Simulation summary

At the PBE+U level, KNiHf₂F₁₁ (space group C2/m) shows an a-axis length of 9.331 angstrom, a unit-cell edge length b of 7.012 angstrom, a c-axis lattice parameter of 7.715 angstrom and a ∠(a, c) of the conventional cell of 114.6 degrees.

At the PBEsol level, antiperovskite Cr3GaN (space group Pm-3m) shows an a-axis length of 3.777 angstrom, a mass density of 7.386 g/cm^3 and an average nearest-neighbor distance ⟨d_NN⟩ of 2.045 angstrom. In the lab, Cr3GaN (Pm-3m) shows a = 3.879 Å (cubic antiperovskite).

At the PBEsol level, PbTi₂SiO₈ (space group P3m1) shows an a-axis length of 5.885 angstrom, a c-axis lattice parameter of 9.683 angstrom, a mass density of 2.624 g/cm^3, an average nearest-neighbor distance ⟨d_NN⟩ of 1.740 angstrom, a shortest Si–neighbor distance in the first coordination shell of 1.614 angstrom and a largest Si–ligand distance in the first coordination shell of 1.631 angstrom.

At the PBE+U level, Sr₃HfCr₂O₉ (space group C2/m) shows an a-axis length of 7.887 angstrom, a unit-cell edge length b of 7.944 angstrom, a c-axis lattice parameter of 12.53 angstrom and a ∠(a, c) of the conventional cell of 108.2 degrees.

According to PBEsol, Pb₆S₃Se₂Te (space group P4/mmm) (at 1 GPa) has an a-axis length of 4.271 angstrom, a c-axis lattice parameter of 18.08 angstrom, a mass density of 8.182 g/cm^3, an average nearest-neighbor distance ⟨d_NN⟩ of 2.984 angstrom, a shortest Se–neighbor distance in the first coordination shell of 2.957 angstrom and a largest Se–ligand distance in the first coordination shell of 3.020 angstrom.

At the PBE level, Si₄Ge₃C (space group P-43m) (+1% uniaxial strain along [111]) shows an a-axis length of 5.296 angstrom, a mass density of 3.826 g/cm^3, an average nearest-neighbor distance ⟨d_NN⟩ of 2.167 angstrom, a shortest Si–neighbor distance in the first coordination shell of 2.032 angstrom, a largest Si–ligand distance in the first coordination shell of 2.046 angstrom and an average transverse strain of -0.163 %.

According to PBEsol, 15R-silicon carbide (+2.4% biaxial strain in the (0001) plane) has an a-axis length of 3.154 angstrom, a c-axis lattice parameter of 37.61 angstrom, a mass density of 3.082 g/cm^3, an average nearest-neighbor distance ⟨d_NN⟩ of 1.896 angstrom, a shortest C–neighbor distance in the first coordination shell of 1.894 angstrom and a largest C–ligand distance in the first coordination shell of 1.922 angstrom. When unstrained SiC (15-layer polytype, R3m) is measured, a = 3.08, c = 37.7 Å. When unstrained SiC (15R, R3m) is measured, the density is 3.21 g/cm³.

At the PBE level, InGaAl₄Sb₆ (space group P3m1) (+1.6% biaxial strain in the (0001) plane) shows an a-axis length of 4.523 angstrom, a c-axis lattice parameter of 21.62 angstrom, a mass density of 4.435 g/cm^3, an average nearest-neighbor distance ⟨d_NN⟩ of 2.711 angstrom, a shortest Sb–neighbor distance in the first coordination shell of 2.686 angstrom and a largest Sb–ligand distance in the first coordination shell of 2.863 angstrom.

At the PBE level, Ge₂SSe (space group R-3m) (at 2 GPa) shows an a-axis length of 3.878 angstrom, a c-axis lattice parameter of 18.97 angstrom, a mass density of 5.167 g/cm^3, an average nearest-neighbor distance ⟨d_NN⟩ of 2.722 angstrom, a shortest Se–neighbor distance in the first coordination shell of 2.781 angstrom and a largest Se–ligand distance in the first coordination shell of 2.781 angstrom.

According to rev-vdW-DF2, MgCu₃Cd₂O₆ (space group P4mm) (at 3 GPa) has an a-axis length of 3.896 angstrom, a c-axis lattice parameter of 9.595 angstrom, a mass density of 6.108 g/cm^3, an average nearest-neighbor distance ⟨d_NN⟩ of 2.018 angstrom and an average of the 4 shortest interatomic distances from the Cu site of 1.978 angstrom.

According to PBEsol, Ba₃SnNb₂O₉ (space group P-3m1) has an a-axis length of 5.871 angstrom, a c-axis lattice parameter of 7.635 angstrom, a mass density of 6.270 g/cm^3 and an average nearest-neighbor distance ⟨d_NN⟩ of 2.162 angstrom.

At the PBE level, EuOs₄Sb₁₂ (space group Im-3) (+2% uniaxial strain along [111]) shows an a-axis length of 9.457 angstrom, a mass density of 9.326 g/cm^3, an average nearest-neighbor distance ⟨d_NN⟩ of 2.707 angstrom, a shortest Sb–neighbor distance in the first coordination shell of 2.655 angstrom, a largest Sb–ligand distance in the first coordination shell of 3.031 angstrom and an average transverse strain of -0.627 %. In the lab, unstrained EuOs4Sb12 (Im-3) shows a = 9.325 Å (single crystal, 296 K, single-crystal X-ray diffraction).

At the LDA level, TaNb₃Co₈ (space group P-4m2) (-3% biaxial strain in the (001) plane) shows an a-axis length of 4.519 angstrom, a c-axis lattice parameter of 6.796 angstrom, a mass density of 11.14 g/cm^3, an average nearest-neighbor distance ⟨d_NN⟩ of 2.391 angstrom, a shortest Ta–neighbor distance in the first coordination shell of 2.663 angstrom and a largest Ta–ligand distance in the first coordination shell of 2.833 angstrom.

According to PBE, ScIn2AlN4 (space group P4mm) (+2.4% uniaxial strain along [110]) has an a-axis length of 3.246 angstrom, a c-axis lattice parameter of 8.984 angstrom, a mass density of 6.277 g/cm^3, an average nearest-neighbor distance ⟨d_NN⟩ of 2.118 angstrom, a shortest Sc–neighbor distance in the first coordination shell of 2.056 angstrom and a largest Sc–ligand distance in the first coordination shell of 2.381 angstrom.

According to PBEsol, RbBe₂BO₃F₂ (space group R32) (-3% uniaxial strain along [0001]) has an a-axis length of 4.458 angstrom, a c-axis lattice parameter of 19.27 angstrom, a mass density of 3.008 g/cm^3, an average nearest-neighbor distance ⟨d_NN⟩ of 1.603 angstrom, a shortest Rb–neighbor distance in the first coordination shell of 2.808 angstrom and a largest Rb–ligand distance in the first coordination shell of 2.808 angstrom. In experiments on unstrained RbBe2BO3F2 (R32), a = 4.439, c = 19.82 Å (293 K, diffraction).

At the PBEsol level, BaSrTi2O6 (space group P4/mmm) shows an a-axis length of 3.941 angstrom, a c-axis lattice parameter of 7.877 angstrom, a mass density of 5.655 g/cm^3 and an average nearest-neighbor distance ⟨d_NN⟩ of 2.121 angstrom.

At the PBEsol level, RbAuO₂ (space group Cmcm) shows an a-axis length of 4.726 angstrom, a unit-cell edge length b of 12.09 angstrom, a c-axis lattice parameter of 6.030 angstrom, a mass density of 6.060 g/cm^3, an average nearest-neighbor distance ⟨d_NN⟩ of 2.201 angstrom and a shortest Rb–neighbor distance in the first coordination shell of 2.786 angstrom. As measured, RbAuO2 (Cmcm) has a = 4.56, b = 12.3, c = 5.96 Å (diffraction, on the paper's own axes) and a density of 6.2 g/cm³ (KCuO2 type, X-ray diffraction).

At the PBEsol level, MnTaO₂S₂ (space group Pm) (at 8 GPa) shows an a-axis length of 5.003 angstrom, a unit-cell edge length b of 3.064 angstrom, a c-axis lattice parameter of 5.217 angstrom, a mass density of 6.894 g/cm^3, an average nearest-neighbor distance ⟨d_NN⟩ of 2.049 angstrom and an average of the 3 shortest interatomic distances from the Ta site of 1.972 angstrom.

At the PBEsol level, a sheet of MoReS3Se (-0.75% uniaxial strain along a shortest lattice vector) shows an a-axis length of 3.086 angstrom, a unit-cell edge length b of 5.541 angstrom, an average nearest-neighbor distance ⟨d_NN⟩ of 2.398 angstrom, a thickness excluding van der Waals radii of 3.317 angstrom, a shortest Se–neighbor distance in the first coordination shell of 2.529 angstrom and a largest Se–ligand distance in the first coordination shell of 2.571 angstrom.

According to r²SCAN, Ru₂IrNiSi₈ (space group P2/m) (+0.5% biaxial strain in the (001) plane) has an a-axis length of 6.854 angstrom, a unit-cell edge length b of 3.932 angstrom, a c-axis lattice parameter of 6.868 angstrom, a mass density of 6.451 g/cm^3, an average nearest-neighbor distance ⟨d_NN⟩ of 2.376 angstrom and a shortest Si–neighbor distance in the first coordination shell of 2.329 angstrom.

At the PBE level, a sheet of W2S3Se (+2% uniaxial strain along a shortest lattice vector) shows an a-axis length of 3.282 angstrom, a unit-cell edge length b of 5.545 angstrom, an average nearest-neighbor distance ⟨d_NN⟩ of 2.434 angstrom, a thickness excluding van der Waals radii of 3.285 angstrom, a shortest Se–neighbor distance in the first coordination shell of 2.542 angstrom and a largest Se–ligand distance in the first coordination shell of 2.554 angstrom.

According to r²SCAN, In₂TeS (space group Fmmm) (-1.6% biaxial strain in the (001) plane) has an a-axis length of 6.873 angstrom, a unit-cell edge length b of 11.56 angstrom, a c-axis lattice parameter of 11.90 angstrom, a mass density of 5.466 g/cm^3, an average nearest-neighbor distance ⟨d_NN⟩ of 2.811 angstrom and a shortest Te–neighbor distance in the first coordination shell of 2.800 angstrom.

According to PBEsol, TiMo₄ (space group R-3m) has an a-axis length of 2.972 angstrom, a c-axis lattice parameter of 30.91 angstrom, a mass density of 9.097 g/cm^3, an average nearest-neighbor distance ⟨d_NN⟩ of 2.655 angstrom, a shortest Mo–neighbor distance in the first coordination shell of 2.640 angstrom and a largest Mo–ligand distance in the first coordination shell of 2.972 angstrom.

According to PBE, InGa3AlSb5 (space group R3m) (+2% biaxial strain in the (0001) plane) has an a-axis length of 4.549 angstrom, a c-axis lattice parameter of 54.05 angstrom, a mass density of 4.937 g/cm^3, an average nearest-neighbor distance ⟨d_NN⟩ of 2.717 angstrom, a shortest Ga–neighbor distance in the first coordination shell of 2.693 angstrom and a largest Ga–ligand distance in the first coordination shell of 2.755 angstrom.